1. D019 Ga3Pu: r²SCAN density 9.65 g/cm3, ΔE vs. competing phases -10 meV/atom, cohesive energy Ec 3.41 eV/atom, electronic DOS g(EF) 0.67 per eV per atom [measured: density 9.48 g/cm³ (Ni3Sn type, X-ray)]
2. Bi3Ba5O (space group I4/mcm, no. 140): r2SCAN+rVV10 net magnetization 0.00 Bohr magnetons per atom
3. tetragonal ruthenium sesquisilicide(103) slab: r²SCAN (remark: may be polar) E_surf 2.10 J/m2
4. byströmite (magnesium antimonate): r²SCAN E_f -1.95 eV/atom [measured: formation enthalpy -1743 kJ/mol (bystromite (tetragonal), powder, 298.15 K, high-temperature oxide melt solution calorimetry)]
5. Al2SiTe (space group Pna2_1, no. 33): diffusion Monte Carlo on cohesion (with LDA's fixed nodes) cohesive energy E_coh from diffusion quantum Monte Carlo 3.72 eV/atom
6. Co4Hf3Si4 (space group Immm, no. 71), treated as non-magnetic: r²SCAN density 9.78 g/cm3, cohesive energy Ec 5.88 eV/atom, electronic DOS g(EF) 0.696 per eV per atom
7. SnInCuS4 (space group Imma, no. 74): the RPA on formation and cohesion (on r2SCAN's orbitals) RPA atomization energy per atom 3.47 eV/atom
8. NbMn2S6 (space group C2/m, no. 12): r²SCAN (remark: the magnetic order is undecided) net magnetization 0.58 Bohr magnetons per atom
9. GaLiSi2O6 clinopyroxene (space group C2/c, no. 15): r²SCAN net magnetization 0.00 Bohr magnetons per atom
10. CuScSeS (space group P3m1): r²SCAN modulus of rigidity 33 GPa, E 88 GPa
11. MoMgO3 (space group Pnma, no. 62): r2SCAN+U modulus of rigidity 86 GPa, E 225 GPa
12. P4O7Se(011) slab (space group P2_1/c, no. 14): r2SCAN+rVV10 E_surf 0.15 J/m2